First-principles data

## PtSSe, Bi substituting for Se in a sheet, 1 in 12
PBE results
remark: doubtful
work function: 5.1 eV

## TiZrN2(11-20) surface (#187), t_film = 4.6 Å
LDA results
work function: 3.6 eV

## AuTi, (110)-cut slab, t ≈ 7 Å, outermost Au atoms replaced with Cu
PBEsol results
work function: 3.9 eV

## PtSeTe (Cm), (010) surface, 3.9 Å film
PBEsol results
work function: 4.5 eV

## CoPt2Ni3, (100) film, about 13 Å thick (on the ordered crystal's own axes), with Ru for the outermost Pt
PBE results
work function: 5.0 eV

## CaBGeP, (100)-cut slab, around 8 Å in thickness, indices relative to the ordered structure's axes, outermost Ge exchanged for Pb
PBEsol results
work function: 3.6 eV

## GaSe (gallium selenide), neutral V_Ga in a sheet, supercell of 36 atoms
HSE06 results
remark: doubtful
work function: 6.0 eV

## WN (tungsten mononitride), (10-10)-cut slab, t ≈ 8 Å, outermost W atoms replaced with Ta
HSEsol results
remark: doubtful: this k-mesh is coarse for a metal
work function: 4.4 eV

## Al2In2Ba(010) surface (#44), t_film = 9.5 Å
PBEsol results
work function: 3.7 eV

## NaCl-type tin arsenide(001) surface, t_film = 17.1 Å
WC results
work function: 4.4 eV

## Cr2AsSb(100) surface (#31), t_film = 5.5 Å
PBEsol results
work function: 4.5 eV

## CoMoTi(010) surface (#46), t_film = 11.7 Å
LDA results
work function: 4.0 eV

## V2Nb4C3N3(100) surface (#12), t_film = 4.6 Å
PBE results
work function: 4.1 eV

## L12-ordered PtFe3(111) surface, t_film = 8.6 Å
PBE results
work function: 4.8 eV

## CrTiSe2(11-20) surface (#164), t_film = 3.6 Å
LDA results
work function: 4.6 eV

## CsCl-type CdAg(110) surface, t_film = 9.4 Å
r2SCAN+D3(BJ) results
work function: 4.3 eV

## bcc tantalum(001) surface, t_film = 5.0 Å
PBE results
work function: 3.7 eV
experiment: work function 4.15 eV (single crystal, (001) face)

## CuNi3Pt2, (001)-cut slab, t_film ≈ 12 Å, surface ∥ parent {101}_tet
RPBE results
remark: doubtful
work function: 5.2 eV

## TiSiC2(11-20) surface (#156), t_film = 4.8 Å
vdW-DF-C09 results
work function: 4.0 eV

## TaScGe4(110) surface (#22), t_film = 8.9 Å
PBE results
work function: 3.8 eV

## Te (tellurium), (0001)-cut slab, with a thickness of about 8 Å
HSE06 results
work function: 5.0 eV

## MoTe2 (molybdenum ditelluride) (#11), two-dimensional (2D) nanosheet, 2-layer
PBE results
work function: 4.5 eV
experiment: MoTe2 (1T' (monoclinic), P21/m): work function 4.5 eV (film, UPS)

## RuWN(100) surface (#129), t_film = 7.1 Å
PBE+rVV10L results
work function: 4.7 eV

## LaGaTe3 (P3m1), sheet, 1 layer
PBE+D3(BJ) results
remark: doubtful
work function: 4.5 eV